Crystal; Space group; Case; Method; Remark; Result; experiment
barium copper silicide BaCuSi; P2_13; Sr replacing Ba, substitution level 1/8; DFT (r2SCAN); -; "a-axis length 6.597 Å; average bond length at the dopant site (20 nearest neighbors) 3.683 Å; relative change in mean atomic volume -0.942 %"; -
Ba3ScTi2O9; P-3m1; -; DFT (r2SCAN); -; "a-axis length 5.737 Å; unit-cell edge length c 7.039 Å"; -
Au8Sn; I4/mmm; -; DFT (r2SCAN); -; "a-axis length 8.919 Å; unit-cell edge length c 4.102 Å; volumetric mass density 17.25 g/cm³; nearest-neighbor distance averaged over all atoms 2.919 Å; shortest interatomic contact 2.910 Å"; -
gadolinium tin oxide GdSnO; P4/nmm; N replacing O, substitution level 1/8; DFT (PBEsol); -; "a-axis length 3.950 Å; unit-cell edge length c 7.885 Å; average bond length at the dopant site (4 nearest neighbors) 2.216 Å; relative change in mean atomic volume 1.222 %"; -
La-Cu-Sn compound La8CuSn2; P-1; -; DFT (r2SCAN); -; "a-axis length 5.287 Å; b lattice parameter 6.977 Å; unit-cell edge length c 10.44 Å"; -
tantalum nickel sulfide Ta3NiS6; P6_322; -; DFT (r2SCAN); -; "a-axis length 5.770 Å; unit-cell edge length c 12.01 Å"; a = 5.737, c = 11.942 Å (ordered 2s-NbS2 superstructure, X-ray powder diffraction)
In2GeSTe2; I4mm; -; DFT (r2SCAN); -; "a-axis length 4.248 Å; unit-cell edge length c 17.87 Å; volumetric mass density 6.072 g/cm³; nearest-neighbor distance averaged over all atoms 2.790 Å; shortest interatomic contact 2.503 Å"; -
BaCu2GeS4; P3121; O substituting for S (site 1 of 2), 1 in 36; DFT (r2SCAN); -; "a-axis length 6.197 Å; unit-cell edge length c 15.50 Å; relative change in mean atomic volume -0.701 %"; -
potassium gadolinium sulfide KGdS2; R-3m; N replacing S, 7.14% N doping; DFT (PBEsol); -; "a-axis length 3.999 Å; unit-cell edge length c 21.77 Å; relative change in mean atomic volume -1.842 %"; -
Cd2SSe; P-1; -; DFT (PBEsol); -; "a-axis length 3.902 Å; b lattice parameter 7.792 Å; unit-cell edge length c 8.738 Å"; -
W-Os-Ga-Sn compound W2Os4GaSn; P4/mmm; -; DFT (PBEsol); -; "a-axis length 2.872 Å; unit-cell edge length c 7.294 Å; volumetric mass density 18.18 g/cm³; nearest-neighbor distance averaged over all atoms 2.717 Å; avg. distance from Ga to its 8 NNs 2.753 Å; avg. distance from Sn to its 8 NNs 2.753 Å"; -
Hf-Mn-Ga compound Hf5Mn4Ga; P4/mmm; -; DFT (r2SCAN); -; "a-axis length 3.289 Å; unit-cell edge length c 16.40 Å; volumetric mass density 11.06 g/cm³; nearest-neighbor distance averaged over all atoms 2.829 Å; shortest interatomic contact 2.793 Å"; -
cesium indium bismuth iodide Cs2InBiI6; R-3; Sb replacing Bi, substitution level 1/4; DFT (r2SCAN); -; "a-axis length 9.038 Å; unit-cell edge length c 21.01 Å; average bond length at the dopant site (6 nearest neighbors) 3.038 Å; relative change in mean atomic volume -0.623 %"; -
zirconium molybdenum boride ZrMo2B4; C2/m; Ta replacing Mo, substitution level 1/10; DFT (r2SCAN); -; "a-axis length 4.555 Å; b lattice parameter 13.93 Å; unit-cell edge length c 3.139 Å; average bond length at the dopant site (7 nearest neighbors) 2.393 Å; relative change in mean atomic volume 0.539 %"; -
ordered MgSe0.125Te0.875; Pmm2; -; hybrid DFT (HSE06); -; "a-axis length 4.526 Å; b lattice parameter 9.060 Å; unit-cell edge length c 12.78 Å; volumetric mass density 3.698 g/cm³; nearest-neighbor distance averaged over all atoms 2.743 Å; avg. distance from Mg to its 4 NNs 2.772 Å"; -
Pt-Ni-Cu-Al compound PtNiCuAl; Pmmm; Mn replacing Ni, substitution level 1/8; DFT (PBEsol); -; "a-axis length 3.542 Å; b lattice parameter 3.744 Å; unit-cell edge length c 3.789 Å; average bond length at the dopant site (12 nearest neighbors) 2.647 Å; relative change in mean atomic volume 0.884 %"; -
L12 Ni3Ge; -; -; DFT (PBEsol); -; "a-axis length 3.526 Å; volumetric mass density 9.423 g/cm³; nearest-neighbor distance averaged over all atoms 2.493 Å; avg. distance from Ge to its 12 NNs 2.493 Å"; a = 3.574 Å (polycrystal, powder X-ray diffraction)
AuCsTe2Se; C2/c; -; DFT (r2SCAN); -; "a-axis length 6.958 Å; b lattice parameter 13.66 Å; unit-cell edge length c 8.271 Å"; -
γ2-Al8Mn5; -; Sb replacing Al (next to 7 Al and 5 Mn), substitution level 1/16; DFT (r2SCAN); -; "a-axis length 12.94 Å; unit-cell edge length c 7.955 Å; average bond length at the dopant site (12 nearest neighbors) 2.888 Å; relative change in mean atomic volume 3.122 %"; -
Fe5Al8; I-43m; Zn substituting for Al (11-fold site), 1 in 16; DFT (r2SCAN); -; "a-axis length 8.775 Å; average bond length at the dopant site (11 nearest neighbors) 2.643 Å; relative change in mean atomic volume -0.019 %"; -
Sr-Au-Ag-Zn compound Sr2Au4AgZn3; P-4m2; -; DFT (r2SCAN); -; "a-axis length 4.641 Å; unit-cell edge length c 10.12 Å"; -
W-Ru-Pt compound W5RuPt4; P4/mmm; -; DFT (r2SCAN); -; "a-axis length 2.733 Å; unit-cell edge length c 20.32 Å; volumetric mass density 19.71 g/cm³; nearest-neighbor distance averaged over all atoms 2.725 Å; shortest interatomic contact 2.708 Å"; -
vanadium platinum telluride VPt3Te8; P-3m1; Ta replacing Pt (site 2 of 2), substitution level 1/9; rVV10; -; "a-axis length 4.060 Å; unit-cell edge length c 22.92 Å; average bond length at the dopant site (6 nearest neighbors) 2.816 Å; relative change in mean atomic volume 1.471 %"; -
Ti-Nb-V-Sn compound TiNbVSn; F-43m; -; DFT (r2SCAN); doubtful; a-axis length 6.521 Å; -
La2NiCuGe4; C2; Pb substituting for Ge (site 2 of 4), 1 in 16; DFT (r2SCAN); -; "a-axis length 4.367 Å; b lattice parameter 17.10 Å; unit-cell edge length c 4.302 Å; average bond length at the dopant site (3 nearest neighbors) 2.669 Å; relative change in mean atomic volume 1.996 %"; -
TiGeO4; P21212; Sb substituting for Ge, 1 in 8; DFT (r2SCAN); -; "a-axis length 4.457 Å; b lattice parameter 4.850 Å; unit-cell edge length c 5.457 Å; average bond length at the dopant site (6 nearest neighbors) 1.980 Å; relative change in mean atomic volume 1.624 %"; -
CdHg7S3Te5; P1; -; DFT (r2SCAN); -; "a-axis length 4.473 Å; b lattice parameter 7.766 Å; unit-cell edge length c 15.45 Å"; -
Ga2Ag2SSe3; C2; -; DFT (r2SCAN); -; "a-axis length 12.29 Å; b lattice parameter 6.015 Å; unit-cell edge length c 5.884 Å"; -
Sr-Zn-Al compound Sr6Zn5Al; P2/m; Pb replacing Al, substitution level 1/4; DFT (r2SCAN); -; "a-axis length 5.494 Å; b lattice parameter 7.890 Å; unit-cell edge length c 8.696 Å; average bond length at the dopant site (14 nearest neighbors) 3.638 Å; relative change in mean atomic volume 0.609 %"; -
strontium bismuth arsenide SrBiAs; Cmcm; -; DFT (r2SCAN); -; "a-axis length 4.528 Å; b lattice parameter 18.49 Å; unit-cell edge length c 4.411 Å"; -
Cu3AsSe4; I-42m; Ir substituting for Cu (site 2 of 2), 1 in 12; DFT (r2SCAN); -; "a-axis length 5.572 Å; unit-cell edge length c 11.20 Å; average bond length at the dopant site (4 nearest neighbors) 2.353 Å; relative change in mean atomic volume 1.472 %"; -
PtPdTe2Se2; Pc; -; DFT (PBEsol); -; "a-axis length 6.365 Å; b lattice parameter 6.344 Å; unit-cell edge length c 6.358 Å"; -